Simulation summary

According to DFT (r2SCAN), Na4AgCl5(11-20) (#166) (4.0 Å thick) (remark: doubtful: it includes the strain energy of another functional's geometry) has a surface formation energy of 0.3 J/m^2.
At the DFT (r2SCAN) level, Zn2CdS3(110) (#36) (11.7 Å thick) shows a CBM depth below vacuum of 3.7 eV.
According to DFT-LDA, a neutral Si vacancy (VSi) (next to 2 Ge, 2 Mo, 6 Ru and 4 Si) in Mo2Ru3Si3Ge2 (#10) (30 atoms per supercell) has a density of states N(E) averaged over approximately E_F ± 0.4 eV of 0.539 states/eV per atom.
According to hybrid DFT (HSE06), InAlAsSb (#6) has a computed largest energy gap near the Fermi level of 0.923 eV and a computed energy of the lowest unoccupied state relative to the highest occupied state of 0.923 eV.
At the DFT (PBEsol) level, Ca2Co4Ga5Ge (#1) (distant pair) shows a density of states N(E) averaged over approximately E_F ± 0.4 eV of 0.637 states/eV per atom and an energy change ΔE on forming the pair from isolated defects of -0.152 eV.
According to DFT (r2SCAN), ordered Sn0.25Ge0.75(100) (#10) (H-terminated 13.6 Å slab) (remark: doubtful: the gap is so narrow that the bands may be crossed or inverted) has a computed smallest direct gap of 0.117 eV.
According to optB86b-vdW, LaIr2Ga2 (#129) has a density of states N(E) averaged over approximately E_F ± 0.2 eV of 0.464 states/eV per atom.
According to r²SCAN+D3(BJ), SrMgAgSn2 (#119) has a formation energy per atom of -0.5 eV/atom.
As measured, Ga0.4Al0.6N (alloy, wurtzite, P63mc) has a band gap of 4.72 eV (film, 295 K, optical transmission). According to hybrid DFT (HSE06), ordered Ga0.4Al0.6N (#139) has a computed VBM–CBM gap of 3.5 eV.
At the r²SCAN+SOC level, the (100) surface of RhPt8Pd2 (C2/m) (6.8 Å film) (remark: doubtful: it includes the strain energy of another functional's geometry) shows a surface formation energy of 1.9 J/m^2.
According to hybrid DFT (HSE06), NbNiGe(001) (#139) (19.3 Å thick) has a vacuum work function of 3.3 eV.
According to hybrid DFT (HSE06), FeCoPd2AsP (#24) has a computed VBM–CBM gap of 0.0 eV.
According to DFT-LDA, neutral N at an interstitial site (N_{i}) in Ti3Mo2Al (#123) (24 atoms per supercell, pure elements as reference) (remark: doubtful: it includes the strain energy of another functional's geometry) has an E_f of -2.8 eV.
According to DFT (PBEsol), P substituting for As in YPdAs (P4/nmm) (1 in 8) has a density of states N(E) averaged over approximately E_F ± 0.4 eV of 0.172 states/eV per atom.
At the PET-OMat-S (machine-learned potential) level, the (101) surface of LaTa2Fe3 (P4/mmm) (11.6 Å film) shows a surface formation energy of 2.0 J/m^2.
According to PBEsol+DMFT, ZrFeP (Pnma) has a maximum dynamically screened moment of a d shell in the paramagnetic state of 0.334 Bohr magnetons, a maximum short-time (τ = 0) d-shell moment of 1.739 Bohr magnetons and a ratio of the quasiparticle effective mass to the band mass of 1.350.